quartz-type BAsO4: theory against experiment

### Lattice constant c
| source | value | notes |
|---|---|---|
| measured | 10.33 Å | quartz type |
| measured | 10.304 Å | diffraction |
| r²SCAN | 10.38 Å | calculated |

### Density
| source | value | notes |
|---|---|---|
| measured | 4.004 g/cm³ | high-pressure trigonal, quartz type, calculated from X-ray cell |
| HSE | 3.95 g/cm³ | calculated |
| GGA-PBE | 3.83 g/cm³ | calculated |
| r²SCAN | 4 g/cm³ | calculated |
| GGA-PBEsol | 3.98 g/cm³ | calculated |

### Volume
| source | value | notes |
|---|---|---|
| measured | 10.25 Å³/atom | diffraction |
| SevenNet-0 (machine-learned potential) | 10.86 Å³/atom | calculated |
| GGA-PBE | 10.83 Å³/atom | calculated |
| r²SCAN | 10.35 Å³/atom | calculated |
| GGA-PBEsol | 10.4 Å³/atom | calculated |
| HSE | 10.49 Å³/atom | calculated |